## Ga2O3 (R3m), on the lattice of Al2O3
DFT-PBEsol results
remark: without LO-TO splitting
highest phonon wavenumber at q = 0 (without LO–TO splitting): 865 cm⁻¹
observed: unstrained Ga2O3 (monoclinic beta, C2/m): highest zone-centre phonon = 766.9 cm⁻¹ (single crystal, 293 K, polarized micro-Raman)

## wurtzite AlSb (P63mc), -1% biaxial strain in the (10-10) plane
DFT-PBE results
remark: without LO-TO splitting
highest phonon wavenumber at q = 0 (without LO–TO splitting): 317 cm⁻¹
observed: unstrained AlSb (F-43m): highest zone-centre phonon = 319 cm⁻¹ (infrared reststrahlen reflectivity)

## tetragonal calcium iron nickel oxide (Ca2FeNiO6) (No. 123)
PET-OMat-S (machine-learned potential) results
remark: without LO-TO splitting
highest phonon wavenumber at q = 0 (without LO–TO splitting): 614 cm⁻¹

## tetragonal calcium lead silicide (Ca2Pb3Si3) (No. 115)
PET-MAD-S 1.6 (machine-learned potential) results
remark: without LO-TO splitting
highest phonon wavenumber at q = 0 (without LO–TO splitting): 212 cm⁻¹